Relaxed structures from a DFT study of Na on Sc's site in Sc2O3 (Ia-3)

They can include metastable forms and reference structures, such as a clean host or a free molecule. Learned potentials proposed many of the starting structures, and made any amorphous part.

A periodic cell (NaO48Sc31), relaxed in DD-RSH-CAM with forces of up to 0.10 eV/Å left:
80
Lattice="0 0 -9.8336 0 9.8336 0 9.8336 0 0" pbc="T T T"
Sc 4.888 4.935 -9.829
Sc 7.363 7.048 -9.79
Sc 2.446 7.705 -9.808
Sc 4.952 9.816 -9.828
O 3.582 1.269 -8.893
O 6.233 3.641 -8.905
O 1.364 6.05 -8.859
O 0.49 3.081 -8.753
O 9.258 2.095 -8.734
O 8.329 8.495 -8.718
O 6.373 1.002 -8.47
O 3.489 3.921 -8.453
O 8.518 5.814 -8.46
O 5.836 6.282 -8.515
O 4.055 8.459 -8.517
O 1.389 8.688 -8.302
Sc 4.914 2.447 -7.736
Sc 9.815 7.375 -7.703
Sc 7.01 4.91 -7.376
Sc 2.811 9.781 -7.379
Sc 2.182 5.005 -7.288
Sc 7.637 9.701 -7.292
Sc 4.929 7.375 -7.005
Sc 9.825 2.462 -6.818
O 1.298 0.933 -6.294
O 3.641 5.873 -6.285
O 6.191 8.866 -6.262
O 3.992 1.366 -6.216
O 5.845 3.535 -6.214
O 8.525 3.992 -6.249
O 0.956 6.308 -6.176
O 8.87 8.407 -6.137
O 8.424 1.272 -5.933
O 1.405 3.644 -5.928
O 6.303 6.2 -5.839
O 3.55 8.528 -5.839
Sc 2.477 2.081 -4.919
Sc 7.353 2.818 -4.899
Sc 4.921 4.917 -4.894
Sc 9.819 4.954 -4.885
Sc 2.453 7.045 -4.892
Sc 7.374 7.704 -4.856
Sc 0.01 9.797 -4.9
Sc 4.901 9.826 -4.891
O 6.29 1.299 -3.985
O 3.516 3.624 -3.982
O 8.45 6.211 -3.959
O 1.376 8.539 -4.012
O 0.919 1.39 -3.689
O 3.619 0.935 -3.554
O 8.893 3.545 -3.644
O 3.971 6.305 -3.611
O 5.858 8.45 -3.609
O 6.197 3.971 -3.538
O 1.296 5.856 -3.525
O 8.545 8.894 -3.499
Sc 4.892 2.449 -2.827
Sc 0.031 7.396 -2.782
Sc 7.695 4.945 -2.47
Sc 7.043 0.03 -2.445
Sc 2.8 4.937 -2.44
Sc 2.128 9.796 -2.433
Sc 0.014 2.437 -2.131
Sc 4.924 7.388 -2.089
O 8.45 1.114 -1.487
O 6.186 5.865 -1.367
O 1.115 8.292 -1.363
O 3.679 8.899 -1.353
O 5.808 1.403 -1.301
O 3.98 3.542 -1.31
O 1.297 4.014 -1.336
O 8.86 6.348 -1.288
O 1.53 1.35 -1.133
O 8.4 3.712 -1.006
O 3.535 6.21 -0.927
O 6.332 8.551 -0.941
Sc 7.333 2.204 -0.132
Sc 2.509 2.722 -0.119
Sc 9.757 4.974 -0.079
Na 0.031 9.811 -0.025

A periodic cell (NaO48Sc31, charge -1, net moment 1 μB), relaxed in DD-RSH-CAM with forces of up to 0.12 eV/Å left:
80
Lattice="0 0 -9.8336 0 9.8336 0 9.8336 0 0" pbc="T T T"
Na 0.076 0.053 -9.816
O 3.513 1.286 -8.89
O 6.287 3.625 -8.894
O 1.4 6.157 -8.89
O 8.232 8.496 -8.745
O 0.934 3.515 -8.548
O 3.621 3.968 -8.453
O 5.841 6.272 -8.544
O 4.025 8.453 -8.539
O 6.164 0.947 -8.443
O 8.732 1.488 -8.445
O 8.529 5.916 -8.45
O 1.377 8.733 -8.323
Sc 4.896 2.451 -7.735
Sc 0.097 7.35 -7.682
Sc 2.114 4.883 -7.383
Sc 7.018 4.908 -7.379
Sc 2.806 9.809 -7.385
Sc 7.67 0.13 -7.298
Sc 9.815 2.456 -7.038
Sc 4.92 7.382 -7.024
O 1.284 0.945 -6.326
O 8.533 3.989 -6.297
O 3.625 5.85 -6.305
O 8.861 8.46 -6.262
O 6.199 8.905 -6.274
O 3.973 1.382 -6.209
O 5.859 3.533 -6.213
O 0.954 6.282 -6.207
O 1.382 3.624 -5.861
O 6.298 6.212 -5.866
O 3.548 8.524 -5.856
O 8.448 1.312 -5.794
Sc 4.902 -0.001 -4.905
Sc 2.447 2.095 -4.929
Sc 7.372 2.829 -4.892
Sc 0.001 4.908 -4.91
Sc 4.912 4.91 -4.921
Sc 2.466 7.017 -4.92
Sc 7.377 7.729 -4.917
Sc 0.014 9.83 -4.923
O 6.281 1.305 -3.985
O 3.526 3.623 -3.979
O 8.451 6.207 -3.988
O 1.374 8.529 -4.038
O 0.928 1.372 -3.673
O 8.896 3.549 -3.622
O 1.303 5.85 -3.555
O 3.984 6.304 -3.625
O 5.864 8.447 -3.621
O 8.544 8.881 -3.552
O 3.613 0.935 -3.549
O 6.209 3.979 -3.53
Sc 4.897 2.444 -2.814
Sc 0.033 7.384 -2.808
Sc 7.046 0.036 -2.46
Sc 2.809 4.93 -2.454
Sc 7.746 4.91 -2.465
Sc 2.107 9.814 -2.439
Sc 0.014 2.426 -2.111
Sc 4.917 7.388 -2.11
O 8.468 1.074 -1.496
O 1.292 4.031 -1.379
O 6.199 5.842 -1.396
O 1.084 8.318 -1.375
O 3.673 8.893 -1.387
O 5.814 1.371 -1.299
O 3.973 3.544 -1.306
O 8.871 6.311 -1.3
O 1.522 1.381 -1.105
O 8.454 3.664 -0.929
O 3.552 6.208 -0.943
O 6.354 8.534 -0.933
Sc 4.912 0.004 0
Sc 7.396 2.111 -0.021
Sc 2.446 2.795 -0.037
Sc 0.008 4.919 -0.011
Sc 4.897 4.894 -0.002
Sc 7.314 6.941 -0.048
Sc 2.446 7.72 -0.001

A periodic cell (NaO48Sc31, charge -2), relaxed in DD-RSH-CAM:
80
Lattice="0 0 -9.8336 0 9.8336 0 9.8336 0 0" pbc="T T T"
Sc 7.384 7.033 -9.804
Sc 2.434 7.725 -9.822
O 3.513 1.288 -8.889
O 6.28 3.621 -8.897
O 1.379 6.17 -8.901
O 8.315 8.451 -8.74
O 6.169 0.934 -8.455
O 8.737 1.516 -8.455
O 0.947 3.514 -8.547
O 3.623 3.975 -8.453
O 8.533 5.804 -8.456
O 5.851 6.28 -8.53
O 4.028 8.454 -8.537
O 1.38 8.738 -8.32
Sc 4.904 2.444 -7.742
Sc 9.818 7.399 -7.726
Sc 7.724 0.014 -7.402
Sc 2.093 4.906 -7.391
Sc 7.018 4.899 -7.386
Sc 2.798 9.8 -7.388
Sc 9.8 2.448 -7.036
Sc 4.933 7.384 -7.021
O 1.288 0.947 -6.322
O 8.527 3.981 -6.284
O 3.623 5.853 -6.307
O 6.211 8.895 -6.283
O 3.974 1.383 -6.211
O 5.851 3.528 -6.212
O 0.938 6.28 -6.214
O 8.897 8.452 -6.173
O 1.382 3.625 -5.861
O 6.304 6.209 -5.856
O 3.551 8.527 -5.854
O 8.453 1.3 -5.807
Sc 4.916 -0.001 -4.919
Sc 9.832 -0.001 -4.92
Sc 2.443 2.094 -4.93
Sc 7.382 2.815 -4.903
Sc 4.916 4.917 -4.919
Sc 9.832 4.916 -4.919
Sc 2.448 7.019 -4.936
Sc 7.387 7.738 -4.908
O 6.28 1.306 -3.984
O 3.527 3.624 -3.983
O 8.449 6.208 -3.978
O 1.378 8.534 -4.031
O 0.933 1.379 -3.665
O 3.62 0.938 -3.556
O 8.893 3.552 -3.624
O 1.305 5.852 -3.555
O 3.979 6.305 -3.627
O 5.857 8.45 -3.627
O 6.208 3.979 -3.53
O 8.543 8.886 -3.517
Sc 4.897 2.449 -2.817
Sc 0.031 7.384 -2.802
Sc 7.032 0.032 -2.451
Sc 2.814 4.933 -2.453
Sc 7.737 4.928 -2.448
Sc 2.109 9.819 -2.436
Sc 0.014 2.435 -2.112
Sc 4.928 7.388 -2.097
O 8.45 1.097 -1.52
O 1.299 4.029 -1.382
O 6.207 5.858 -1.385
O 1.095 8.316 -1.385
O 3.663 8.898 -1.383
O 5.804 1.38 -1.302
O 3.98 3.552 -1.308
O 8.885 6.319 -1.292
O 1.514 1.381 -1.098
O 8.451 3.663 -0.938
O 3.551 6.212 -0.941
O 6.318 8.544 -0.95
Na 0 0.002 0
Sc 4.915 0 -0.003
Sc 7.398 2.109 -0.017
Sc 2.447 2.799 -0.035
Sc 4.916 4.917 -0.003
Sc 9.832 4.916 -0.002

A periodic cell (NaO48Sc31, charge -1, net moment 1 μB), relaxed in DD-RSH-CAM:
80
Lattice="0 0 -9.8336 0 9.8336 0 9.8336 0 0" pbc="T T T"
Na 0.016 0.078 -9.78
Sc 7.378 7.051 -9.804
Sc 2.543 7.669 -9.7
O 3.506 1.291 -8.888
O 6.285 3.62 -8.897
O 1.395 6.165 -8.884
O 8.332 8.469 -8.756
O 6.161 0.931 -8.466
O 0.943 3.518 -8.55
O 3.627 3.976 -8.453
O 8.534 5.818 -8.465
O 5.85 6.285 -8.531
O 4.046 8.453 -8.519
O 8.72 1.53 -8.449
O 1.395 8.733 -8.345
Sc 4.907 2.451 -7.74
Sc 9.816 7.4 -7.728
Sc 7.721 0.02 -7.406
Sc 2.101 4.899 -7.383
Sc 7.021 4.901 -7.391
Sc 2.797 9.817 -7.378
Sc 9.795 2.448 -7.042
Sc 4.943 7.376 -7.004
O 1.286 0.939 -6.319
O 8.527 3.975 -6.293
O 3.623 5.862 -6.302
O 6.209 8.9 -6.284
O 3.973 1.388 -6.213
O 5.853 3.532 -6.212
O 0.939 6.29 -6.207
O 8.906 8.456 -6.17
O 1.382 3.624 -5.873
O 6.304 6.212 -5.857
O 8.458 1.293 -5.8
O 3.538 8.537 -5.843
Sc 2.453 2.124 -4.956
Sc 4.925 0.008 -4.928
Sc 9.825 0.012 -4.912
Sc 7.381 2.812 -4.908
Sc -0.001 4.894 -4.941
Sc 4.917 4.917 -4.922
Sc 2.456 7.019 -4.924
Sc 7.365 7.748 -4.923
O 6.28 1.307 -3.982
O 3.528 3.633 -3.984
O 8.439 6.199 -3.997
O 1.387 8.533 -3.913
O 0.952 1.405 -3.679
O 3.626 0.962 -3.553
O 8.889 3.552 -3.629
O 1.287 5.842 -3.567
O 3.97 6.301 -3.623
O 5.844 8.457 -3.628
O 6.21 3.985 -3.533
O 8.535 8.87 -3.525
Sc 9.79 7.315 -2.898
Sc 4.914 2.473 -2.819
Sc 7.028 0.035 -2.45
Sc 2.157 0.102 -2.489
Sc 7.722 4.918 -2.452
Sc 2.808 4.928 -2.45
Sc 0.002 2.449 -2.117
Sc 4.915 7.378 -2.105
O 8.454 1.095 -1.518
O 1.295 4.027 -1.383
O 6.215 5.866 -1.389
O 3.56 8.861 -1.373
O 5.794 1.377 -1.309
O 3.978 3.55 -1.312
O 8.9 6.36 -1.306
O 1.085 8.214 -1.324
O 1.511 1.379 -1.105
O 6.274 8.551 -0.952
O 8.45 3.678 -0.943
O 3.565 6.198 -0.925
Sc 4.908 0.02 -0.001
Sc 7.391 2.113 -0.021
Sc 2.448 2.809 -0.029
Sc 0.005 4.922 -0.002
Sc 4.93 4.904 -0.004

A periodic cell (NaO48Sc31, charge +4), relaxed in DD-RSH-CAM with forces of up to 0.15 eV/Å left:
80
Lattice="0 0 -9.8336 0 9.8336 0 9.8336 0 0" pbc="T T T"
Sc 2.553 2.797 -9.77
Sc 7.362 7.008 -9.809
Sc 2.675 7.624 -9.751
O 3.738 1.294 -8.893
O 6.237 3.663 -8.94
O 1.385 6.296 -8.865
O 1.318 9.23 -8.772
O 0.914 3.453 -8.554
O 8.287 8.361 -8.617
O 8.009 1.477 -8.512
O 3.591 3.973 -8.46
O 8.563 5.745 -8.483
O 5.845 6.285 -8.544
O 3.998 8.448 -8.535
O 6.599 1.118 -8.365
Sc 4.941 2.568 -7.711
Sc 9.701 7.223 -7.693
Sc 2.104 4.921 -7.361
Sc 7.029 4.894 -7.389
Sc 2.93 0.084 -7.343
Sc 7.772 9.65 -7.176
Sc 0.028 2.493 -6.957
Sc 4.934 7.325 -7.011
O 1.332 0.885 -6.319
O 8.552 3.941 -6.312
O 3.615 5.845 -6.301
O 6.205 8.857 -6.292
O 4.016 1.399 -6.239
O 5.879 3.547 -6.221
O 0.943 6.266 -6.204
O 8.966 8.378 -6.089
O 1.371 3.588 -5.884
O 6.306 6.194 -5.865
O 3.512 8.542 -5.867
O 8.548 1.253 -5.825
Sc 2.489 2.124 -4.954
Sc 7.378 2.785 -4.94
Sc 0.006 4.883 -4.948
Sc 4.923 4.908 -4.927
Sc 2.482 6.989 -4.906
Sc 7.343 7.682 -4.887
Sc 0.031 9.822 -4.853
Sc 4.952 9.818 -4.947
O 6.291 1.285 -4.031
O 3.535 3.607 -3.999
O 8.438 6.181 -4.004
O 1.416 8.481 -3.757
O 8.879 3.545 -3.675
O 3.673 0.943 -3.605
O 1.043 1.374 -3.576
O 3.969 6.261 -3.626
O 5.85 8.431 -3.648
O 6.222 3.961 -3.539
O 1.277 5.79 -3.543
O 8.553 8.852 -3.496
Sc 4.917 2.481 -2.872
Sc 9.745 7.247 -2.94
Sc 2.305 0.016 -2.623
Sc 7.014 0.018 -2.535
Sc 2.799 4.851 -2.479
Sc 7.69 4.947 -2.515
Sc 9.754 2.514 -2.244
Sc 4.956 7.322 -2.168
O 8.376 1.228 -1.639
O 1.334 3.776 -1.363
O 6.229 5.865 -1.405
O 3.63 8.81 -1.406
O 5.74 1.352 -1.343
O 3.988 3.516 -1.3
O 9.015 6.433 -1.279
O 8.451 3.77 -1.019
O 3.527 6.181 -0.96
O 6.348 8.557 -0.956
O 1.516 0.858 -0.792
Sc 7.212 2.348 -0.34
O 1.273 9.379 -0.335
Sc 4.915 9.764 -0.131
Na 9.071 9.822 -0.08
Sc 0.041 4.899 -0.041
Sc 4.917 4.936 -0.024

A periodic cell (NaO48Sc31, charge +3, net moment 3 μB), relaxed in DD-RSH-CAM with forces of up to 0.21 eV/Å left:
80
Lattice="0 0 -9.8336 0 9.8336 0 9.8336 0 0" pbc="T T T"
Sc 7.356 7.043 -9.82
Sc 2.777 7.501 -9.708
O 3.572 1.277 -8.893
O 6.26 3.651 -8.899
O 1.22 8.875 -8.867
O 1.397 6.213 -8.839
O 8.326 8.47 -8.717
O 0.92 3.467 -8.553
O 6.278 0.987 -8.466
O 8.661 1.747 -8.523
O 3.617 3.971 -8.462
O 8.523 5.796 -8.464
O 5.824 6.293 -8.542
O 4.008 8.463 -8.474
Sc 4.914 2.489 -7.723
Sc 9.68 7.246 -7.688
Sc 2.126 4.901 -7.365
Sc 7.01 4.905 -7.358
Sc 2.922 0.075 -7.322
Sc 7.664 9.734 -7.308
Sc 0.028 2.503 -6.952
Sc 4.931 7.331 -6.985
O 1.303 0.854 -6.389
O 8.541 3.978 -6.294
O 3.613 5.863 -6.289
O 6.197 8.864 -6.284
O 3.995 1.375 -6.23
O 5.864 3.528 -6.221
O 0.934 6.305 -6.202
O 8.902 8.407 -6.139
O 8.486 1.267 -5.892
O 1.397 3.609 -5.869
O 6.308 6.197 -5.856
O 3.501 8.552 -5.838
Sc 2.489 2.124 -4.954
Sc 7.391 2.793 -4.929
Sc 0.007 4.904 -4.944
Sc 4.92 4.905 -4.927
Sc 2.456 7.021 -4.887
Sc 7.354 7.699 -4.912
Sc 0.003 9.828 -4.891
Sc 4.918 9.82 -4.928
O 6.284 1.274 -4.022
O 3.543 3.608 -4
O 8.438 6.197 -3.987
O 0.999 1.415 -3.727
O 8.913 3.557 -3.665
O 5.829 8.428 -3.652
O 1.366 8.52 -3.726
O 3.662 0.955 -3.56
O 1.285 5.828 -3.554
O 3.973 6.28 -3.633
O 6.229 3.959 -3.548
O 8.526 8.879 -3.474
Sc 9.739 7.254 -2.907
Sc 4.931 2.479 -2.846
Sc 2.229 0.123 -2.5
Sc 2.832 4.888 -2.495
Sc 7.718 4.889 -2.481
Sc 6.923 9.789 -2.549
Sc 0.153 2.572 -2.223
Sc 4.941 7.332 -2.143
O 8.476 1.158 -1.744
O 1.329 4.036 -1.372
O 6.244 5.849 -1.396
O 5.861 1.367 -1.33
O 3.998 3.506 -1.317
O 8.966 6.354 -1.28
O 3.564 8.81 -1.335
O 1.45 1.352 -1.115
O 8.462 3.588 -1.001
O 3.599 6.139 -0.978
O 6.281 8.54 -0.974
O 1.032 8.548 -0.274
Sc 7.196 2.266 -0.063
Na 9.515 0.284 -0.016
Sc 2.466 2.777 -0.027
Sc 0.021 4.891 0.001
Sc 4.932 4.887 -0.022
Sc 4.938 9.828 -0.011

A periodic cell (NaO48Sc31, charge +4), relaxed in HSE06 with forces of up to 0.22 eV/Å left:
80
Lattice="0 0 -9.8336 0 9.8336 0 9.8336 0 0" pbc="T T T"
Sc 2.55 2.786 -9.774
Sc 7.366 7.002 -9.803
Sc 2.672 7.627 -9.752
O 3.736 1.288 -8.898
O 6.242 3.669 -8.937
O 1.39 6.29 -8.867
O 1.279 9.225 -8.749
O 0.905 3.436 -8.564
O 8.281 8.36 -8.614
O 8.005 1.486 -8.514
O 3.59 3.972 -8.456
O 8.573 5.741 -8.473
O 5.841 6.292 -8.544
O 4 8.441 -8.534
O 6.585 1.105 -8.381
Sc 4.939 2.566 -7.713
Sc 9.716 7.236 -7.699
Sc 2.098 4.917 -7.362
Sc 7.028 4.896 -7.388
Sc 2.919 0.077 -7.347
Sc 7.78 9.649 -7.168
Sc 0.019 2.485 -6.97
Sc 4.93 7.322 -7.007
O 1.322 0.88 -6.33
O 8.552 3.942 -6.32
O 3.616 5.835 -6.307
O 6.202 8.858 -6.301
O 4.015 1.398 -6.243
O 5.879 3.538 -6.216
O 0.949 6.275 -6.204
O 8.977 8.376 -6.082
O 1.37 3.582 -5.891
O 6.314 6.193 -5.862
O 3.499 8.541 -5.866
O 8.545 1.251 -5.817
Sc 2.489 2.117 -4.961
Sc 0.01 4.886 -4.954
Sc 4.946 9.815 -4.951
Sc 7.384 2.784 -4.939
Sc 4.927 4.91 -4.925
Sc 2.48 6.987 -4.904
Sc 7.352 7.685 -4.886
Sc 0.038 9.821 -4.849
O 6.292 1.284 -4.041
O 3.529 3.611 -4.005
O 8.446 6.186 -4.004
O 1.43 8.482 -3.756
O 8.885 3.544 -3.679
O 5.846 8.425 -3.654
O 3.677 0.943 -3.601
O 1.047 1.382 -3.579
O 3.974 6.268 -3.629
O 6.225 3.963 -3.531
O 1.278 5.786 -3.534
O 8.561 8.86 -3.485
Sc 4.915 2.482 -2.875
Sc 9.754 7.255 -2.929
Sc 2.308 0.025 -2.612
Sc 7.011 0.02 -2.54
Sc 2.803 4.851 -2.479
Sc 7.697 4.956 -2.516
Sc 9.766 2.518 -2.243
Sc 4.957 7.325 -2.165
O 8.373 1.236 -1.653
O 1.342 3.783 -1.365
O 6.229 5.862 -1.404
O 3.64 8.818 -1.396
O 5.73 1.349 -1.345
O 3.995 3.51 -1.299
O 9.029 6.453 -1.264
O 8.456 3.786 -1.013
O 3.518 6.18 -0.963
O 6.37 8.555 -0.957
O 1.486 0.864 -0.78
Sc 7.206 2.362 -0.358
O 1.252 9.368 -0.324
Sc 4.94 9.759 -0.113
Na 9.037 9.808 -0.102
Sc 0.05 4.904 -0.039
Sc 4.911 4.937 -0.023

A periodic cell (NaO48Sc31, charge +3, net moment 3 μB), relaxed in HSE06 with forces of up to 0.40 eV/Å left:
80
Lattice="0 0 -9.8336 0 9.8336 0 9.8336 0 0" pbc="T T T"
Sc 0.027 4.892 -9.831
Sc 7.358 7.044 -9.81
Sc 2.775 7.496 -9.714
O 3.567 1.272 -8.904
O 6.266 3.65 -8.9
O 1.217 8.886 -8.898
O 1.397 6.208 -8.837
O 8.331 8.478 -8.719
O 0.912 3.45 -8.563
O 6.276 0.977 -8.453
O 8.637 1.745 -8.512
O 3.614 3.971 -8.459
O 8.53 5.793 -8.455
O 5.822 6.294 -8.542
O 4.014 8.458 -8.478
Sc 4.909 2.492 -7.726
Sc 9.685 7.25 -7.69
Sc 2.123 4.895 -7.36
Sc 7.011 4.901 -7.357
Sc 2.916 0.07 -7.33
Sc 7.68 9.745 -7.299
Sc 0.005 2.486 -6.962
Sc 4.933 7.332 -6.984
O 1.292 0.839 -6.401
O 8.538 3.981 -6.293
O 3.615 5.858 -6.296
O 6.199 8.87 -6.29
O 3.992 1.376 -6.233
O 5.859 3.521 -6.218
O 0.939 6.314 -6.199
O 8.915 8.404 -6.131
O 8.482 1.26 -5.863
O 1.393 3.605 -5.874
O 6.32 6.197 -5.849
O 3.493 8.552 -5.838
Sc 2.482 2.12 -4.959
Sc 7.39 2.798 -4.922
Sc 0.009 4.905 -4.944
Sc 4.92 4.907 -4.928
Sc 2.456 7.023 -4.884
Sc 7.361 7.709 -4.907
Sc 0.017 9.82 -4.885
Sc 4.919 9.819 -4.926
O 6.284 1.28 -4.027
O 3.536 3.61 -4.009
O 8.443 6.208 -3.98
O 0.997 1.412 -3.726
O 8.912 3.559 -3.664
O 5.836 8.428 -3.651
O 1.381 8.519 -3.725
O 3.661 0.952 -3.557
O 3.979 6.287 -3.636
O 6.226 3.969 -3.54
O 1.285 5.828 -3.544
O 8.543 8.893 -3.451
Sc 4.926 2.479 -2.851
Sc 9.752 7.259 -2.886
Sc 2.234 0.117 -2.49
Sc 2.83 4.885 -2.5
Sc 7.72 4.902 -2.485
Sc 6.932 9.81 -2.537
Sc 0.143 2.555 -2.223
Sc 4.949 7.333 -2.143
O 8.461 1.185 -1.76
O 1.323 4.036 -1.375
O 6.247 5.851 -1.396
O 5.839 1.37 -1.321
O 3.996 3.499 -1.317
O 8.968 6.359 -1.266
O 3.576 8.806 -1.339
O 1.456 1.343 -1.105
O 8.455 3.597 -1
O 3.593 6.131 -0.985
O 6.295 8.545 -0.965
O 1.025 8.54 -0.315
Sc 7.211 2.258 -0.068
Na 9.494 0.292 -0.04
Sc 2.465 2.774 -0.035
Sc 4.934 4.884 -0.026
Sc 4.936 9.819 -0.013

A periodic cell (NaO48Sc31, charge -1, net moment 1 μB), relaxed in HSE06 with forces of up to 0.19 eV/Å left:
80
Lattice="0 0 -9.8336 0 9.8336 0 9.8336 0 0" pbc="T T T"
Sc 4.902 4.931 -9.829
Sc 7.387 7.025 -9.804
Sc 2.444 7.721 -9.807
O 3.56 1.279 -8.884
O 6.273 3.638 -8.911
O 1.389 6.152 -8.892
O 8.327 8.461 -8.736
O 8.731 1.624 -8.507
O 0.924 3.456 -8.54
O 5.856 6.288 -8.526
O 4.043 8.455 -8.528
O 6.277 0.975 -8.448
O 3.619 3.967 -8.439
O 8.542 5.802 -8.448
O 1.37 8.747 -8.316
Sc 4.917 2.463 -7.727
Sc 9.83 7.379 -7.717
Sc 2.108 4.908 -7.381
Sc 7.024 4.904 -7.384
Sc 2.808 9.801 -7.384
Sc 7.691 9.744 -7.344
Sc 0.021 2.501 -6.95
Sc 4.922 7.361 -7.017
O 1.293 0.957 -6.315
O 8.543 3.991 -6.27
O 3.625 5.845 -6.309
O 6.21 8.877 -6.289
O 3.991 1.384 -6.204
O 5.861 3.528 -6.205
O 0.943 6.284 -6.205
O 8.887 8.423 -6.154
O 8.439 1.294 -5.9
O 3.55 8.529 -5.852
O 1.391 3.629 -5.844
O 6.309 6.199 -5.848
Sc 2.465 2.088 -4.915
Sc 7.376 2.815 -4.904
Sc 0 4.935 -4.895
Sc 4.916 4.917 -4.912
Sc 2.452 7.021 -4.929
Sc 7.383 7.709 -4.879
Sc 0.009 9.821 -4.918
Sc 4.91 9.828 -4.908
O 6.299 1.294 -3.99
O 3.521 3.626 -3.98
O 8.448 6.206 -3.962
O 1.382 8.542 -4.033
O 0.93 1.38 -3.665
O 8.897 3.539 -3.627
O 3.982 6.309 -3.627
O 5.859 8.441 -3.625
O 3.625 0.931 -3.547
O 6.205 3.974 -3.526
O 1.303 5.858 -3.536
O 8.552 8.895 -3.509
Sc 4.889 2.457 -2.829
Sc 0.038 7.388 -2.789
Sc 7.04 0.018 -2.457
Sc 7.731 4.933 -2.451
Sc 2.812 4.934 -2.445
Sc 2.112 9.811 -2.43
Sc 0.023 2.437 -2.11
Sc 4.927 7.382 -2.096
O 8.453 1.094 -1.496
O 1.3 4.017 -1.374
O 6.203 5.857 -1.386
O 1.101 8.312 -1.367
O 3.675 8.906 -1.371
O 5.79 1.385 -1.31
O 3.985 3.545 -1.302
O 8.893 6.321 -1.28
O 1.504 1.355 -1.071
O 8.438 3.671 -0.95
O 3.542 6.214 -0.936
O 6.335 8.546 -0.946
Sc 7.308 2.163 -0.126
Sc 2.458 2.78 -0.032
Sc 9.83 4.911 0
Sc 4.93 9.812 -0.001
Na 9.814 9.783 -0.033

A periodic cell (NaO48Sc31, charge +4), relaxed in DD-RSH-CAM with forces of up to 0.13 eV/Å left:
80
Lattice="0 0 -9.8336 0 9.8336 0 9.8336 0 0" pbc="T T T"
Sc 2.549 2.79 -9.772
Sc 7.357 7.001 -9.806
Sc 2.682 7.619 -9.754
O 3.736 1.291 -8.889
O 6.24 3.657 -8.939
O 1.381 6.312 -8.868
O 1.261 9.306 -8.693
O 0.915 3.459 -8.556
O 8.284 8.348 -8.613
O 7.977 1.438 -8.54
O 3.59 3.973 -8.458
O 8.566 5.743 -8.482
O 5.839 6.283 -8.545
O 3.989 8.451 -8.534
O 6.563 1.081 -8.402
Sc 4.936 2.565 -7.715
Sc 9.708 7.228 -7.686
Sc 2.099 4.927 -7.363
Sc 7.029 4.894 -7.391
Sc 2.919 0.079 -7.337
Sc 7.775 9.651 -7.186
Sc 0.04 2.491 -6.961
Sc 4.933 7.327 -7.01
O 1.334 0.895 -6.297
O 8.557 3.939 -6.319
O 3.611 5.846 -6.299
O 6.207 8.856 -6.292
O 4.016 1.402 -6.241
O 5.882 3.547 -6.224
O 0.945 6.267 -6.203
O 8.964 8.385 -6.088
O 1.373 3.588 -5.885
O 6.308 6.196 -5.868
O 3.514 8.541 -5.862
O 8.555 1.256 -5.836
Sc 0.008 4.884 -4.952
Sc 4.95 9.82 -4.952
Sc 2.491 2.119 -4.95
Sc 7.383 2.784 -4.946
Sc 4.927 4.912 -4.927
Sc 2.479 6.993 -4.904
Sc 7.345 7.682 -4.887
Sc 0.034 9.824 -4.849
O 6.292 1.288 -4.038
O 3.537 3.61 -4
O 8.441 6.181 -4.006
O 8.88 3.547 -3.678
O 5.851 8.435 -3.651
O 1.42 8.482 -3.749
O 3.677 0.946 -3.604
O 1.043 1.379 -3.566
O 3.968 6.264 -3.627
O 6.226 3.961 -3.543
O 1.278 5.789 -3.541
O 8.554 8.854 -3.493
Sc 4.916 2.485 -2.872
Sc 9.746 7.248 -2.943
Sc 2.308 0.026 -2.616
Sc 7.009 0.023 -2.541
Sc 2.804 4.849 -2.481
Sc 7.686 4.95 -2.522
Sc 9.758 2.521 -2.242
Sc 4.958 7.326 -2.173
O 8.377 1.231 -1.648
O 5.736 1.35 -1.351
O 1.339 3.78 -1.361
O 6.229 5.867 -1.405
O 3.634 8.806 -1.408
O 3.988 3.518 -1.3
O 9.023 6.45 -1.272
O 8.453 3.78 -1.021
O 3.531 6.183 -0.959
O 6.357 8.557 -0.958
O 1.522 0.848 -0.771
Sc 7.214 2.346 -0.352
O 1.326 9.376 -0.256
Na 9.056 9.727 -0.163
Sc 4.928 9.771 -0.125
Sc 0.039 4.908 -0.039
Sc 4.917 4.929 -0.026
